First-principles data

According to PBEsol, ordered ZnS0.5Se0.5 (P3m1) has a theoretical electronic band gap of 1.4 eV.
At the PBEsol level, the Fe-Pt-Ni compound Fe2PtNi (Pmmm) (biaxial ε_∥ = +2%, (001) plane) shows an average volume per atom of 13 Å3/atom.
At the PBE level, Cs3TiF7 (P4/mbm) shows a lattice constant a of 8.645 Å, a lattice constant c of 6.367 Å, a density of 4.045 g/cm^3 and an average distance from each atom to its closest neighbor of 2.330 Å. In experiments on it, a = 8.473, c = 6.313 Å (diffraction).
At the PBEsol level, CaSrTi2O6 (Pmm2) shows an average volume per atom of 12 Å3/atom.